Mg2Y3CrS8 (space group R-3m) by TASK => maximum local spin moment 3.347 μB
Hf2ZrNi (space group P4/mmm), (110) surface, 11.2 Å film by mBEEF => vacuum work function 3.7 eV
BaSrIn (space group F-43m), (110) surface, 14.4 Å film by MACE-MPA-0 (machine-learned potential) => surface energy per unit area 0.3 J/m2
CaAg2GeF8(010) slab (space group #65), t_film = 11.4 Å by PET-MAD-S 1.6 (machine-learned potential) => surface energy per unit area 0.1 J/m2
TaIr(001) slab (space group #51), t_film = 4.8 Å by PBEsol => surface energy per unit area 2.4 J/m2
Co6ZrSi4 (space group #187), neutral silicon-on-cobalt antisite defect (Si_Co) (12-fold site), supercell size: 33 atoms, reference: pure elements by r2SCAN+rVV10 => defect formation energy 0.9 eV
Tl3NbO4 (space group #44), cadmium replacing thallium (Cd_Tl) (3-fold site), 1 of 12 replaced by HISS => computed largest energy gap near the Fermi level 1.819 eV, computed E_LUMO − E_HOMO 1.472 eV, total magnetization of the cell 1 μB, maximum local spin moment 0.124 μB
SiTe (space group #36) by HSE06+D3 => computed minimum direct band gap 1.112 eV
MnCo5Ga2 (space group #139) by r2SCAN => transverse elastic wave velocity in the polycrystal 3.311 km s⁻¹, Θ_D (elastic) 485.2 K
rhombohedral HoOF by SevenNet-l3i5 (machine-learned potential) => ΔE_f -3.9 eV atom⁻¹ [experimental value: formation enthalpy -1220 kJ/mol (powder, 298 K, oxide melt drop solution calorimetry)]
SnSi5C6 (space group #115), neutral tin vacancy (V_Sn), simulation box of 48 atoms by HSE06 (remark: doubtful) => total magnetization of the cell 2 μB, maximum local spin moment 0.218 μB
NiAuSn2(010) slab (space group #59), t_film = 9.0 Å by r2SCAN => mean NN distance 2.610 angstrom, slab thickness between the outermost nuclei 7.110 angstrom, min. internuclear distance 2.503 angstrom